Within PET-OMat-S (machine-learned potential), a (001)-oriented Cr3S4-type Co3Se4 surface (thickness t = 5.3 Å) is found to have a surface energy of 0.69 J/m².
Within PBEsol, a (100)-oriented AlB2N2P surface (space group Imm2, #44) (thickness t = 5.1 Å) is found to have a surface energy of 1.46 J/m².
Within PBE, AuAg (space group R-3m, #166) is found to have a volume of 17.8 Å³ per atom.
Within r²SCAN, B3As2Sb (space group P3m1, #156) is found to have a theoretical smallest direct gap of 1.714 eV.
cotunnite-type BaCl2 was studied in PBE+D3, where its theoretical smallest direct gap equals 4.993 eV.
Within PBE, a neutral Cd monovacancy (5-fold site) in Cd3SiO5 (space group P4/nmm, #129) (36-atom simulation cell) is found to have a mean outward shift of the defect site's first shell of neighbours of 0.092 Å and a largest shift of a host atom of 0.268 Å.
a (0001)-oriented Y2O3 surface (space group R-3c, #167) (thickness t = 14.9 Å) was studied in PBE, where its ionization potential equals 3.43 eV.
Within PBE, a Sn substitutional on In in InGa2BP4 (space group P3m1, #156) (substituted fraction x = 1/4) is found to have a density of states within about 0.4 eV of the Fermi level of 0.093 states/eV per atom.
Within PBE, MnCoFe4O8 (space group F-43m, #216) (remark: doubtful: it includes the strain energy of another functional's geometry) is found to have an energy of mixing from CoFe2O4 and MnFe2O4 in the Fd-3m structure of 2.504 meV/atom.
A Ru substitutional on Nb (site 2 of 2) in NaLiNb2O6 (space group R3, #146) (substituted fraction x = 1/8) was studied in PBE, where its net spin moment of the cell equals 3 μB.
A sheet of InGaSe2 (space group R3m, #160) (2 layers thick) was studied in revPBE+D3(BJ) (remark: doubtful), where its electron affinity equals 4.11 eV.
B20 RhSn was studied in LDA, where its volume equals 16.5 Å³ per atom. Experiment gives it a volume of 16.90 Å³/atom (diffraction).
Within HSE06@PBE, a (10-10)-oriented wurtzite InP surface (space group P6_3mc, #186) (thickness t = 14.2 Å) is found to have a theoretical smallest direct gap of 1.732 eV. As measured, InP (P63mc) has a band gap of 1.42 eV (nanostructure, 300 K, photoluminescence).
Within LDA, a (010)-oriented InGa5As6 surface (space group Cm, #8) (thickness t = 18.2 Å) is found to have an electron affinity of 4.34 eV.
A (0001)-oriented surface of low quartz (SiO2) (thickness t = 9.1 Å) was studied in LDA, where its ionization potential equals 8.66 eV. Measurements on SiO2 (amorphous) find an ionisation energy of 9.4 eV.
Within PET-OMat-S (machine-learned potential), Pt2SSeTe2 (space group P3m1, #156) is found to have a lowest optical phonon at the zone centre (negative if imaginary) of 35.18 cm⁻¹.
The (100) surface of Mg5Se2Te3 (space group C2/m) (4.6 Å film) was studied in PBEsol, where its ionization potential equals 5.42 eV.
Within AM05, VCo2Sn (space group Fm-3m) is found to have a largest spin moment on one atom of 1.034 μB.
Hf2TiS6 (space group P-3m1, #164) was studied in HSE06, where its theoretical widest gap near the Fermi level equals 1.193 eV and its theoretical gap between filled and empty levels equals 1.193 eV.
Within PBEsol, SrCuP (space group P6_3/mmc, #194) is found to have a lattice constant a of 4.059 Å and a lattice constant c of 8.433 Å. Experimentally, SrCuP (P63/mmc) has a = 4.146, c = 8.376 Å (X-ray diffraction).
Within MACE-MPA-0 (machine-learned potential), KScBr4 (space group Cmmm, #65) (remark: without LO-TO splitting) is found to have a highest zone-center phonon frequency of 259 cm⁻¹.
In4Sb3P (space group P-43m) was studied in LDA, where its energy of mixing from InP and InSb in the F-43m structure equals 33.27 meV/atom.
A sheet of In6TeSSe4 (space group Cm) (1 layer) was studied in LDA (remark: doubtful), where its ionization potential equals 5.93 eV.
a (001)-oriented Hf2TiC3 surface (space group Immm, #71) (thickness t = 19.1 Å) was studied in PW91, where its work function equals 3.38 eV.
Within AM05, a (100)-oriented YRu2P2 surface (space group I4/mmm, #139) (thickness t = 8.0 Å) is found to have a density of states within about 0.2 eV of the Fermi level of 0.558 states/eV per atom.
A Fe substitutional on Ti (site 2 of 2) in h-BaTiO3 (substituted fraction x = 1/6) was studied in PBE, where its substitution energy equals 6.48 eV.
A neutral Al vacancy (site 1 of 3) in Ga4Al3As7 (space group Cm) (42-atom cell) was studied in HSE03, where its theoretical widest gap near the Fermi level equals 0.737 eV, its theoretical gap between filled and empty levels equals 0.000 eV and its largest spin moment on one atom equals 0.254 μB.
a (100)-oriented NbW2CN2 surface (space group C2, #5) (thickness t = 6.1 Å) was studied in r²SCAN, where its surface energy equals 3.30 J/m².
Within PBEsol, a Mn substitutional on Si (site 2 of 2) in Ge3Si (space group P3m1, #156) (substituted fraction x = 1/8) is found to have a lattice constant a of 3.964 Å, a lattice constant c of 13.06 Å, a mean distance from the doped site to its 4 nearest neighbours of 2.404 Å and a change in volume per atom of 0.218 %.
Within HSE06@PBE, Zr3SSe5 (space group Cm) is found to have a theoretical band gap of 0.96 eV.
a (010)-oriented ZrGa2-type TiAl2 surface (thickness t = 18.1 Å) was studied in r²SCAN, where its density of states within about 0.2 eV of the Fermi level equals 0.428 states/eV per atom.
Within PBEsol, Ga2Al2GeO8 (space group C2/m) is found to have a shortest distance between two atoms of 1.819 Å.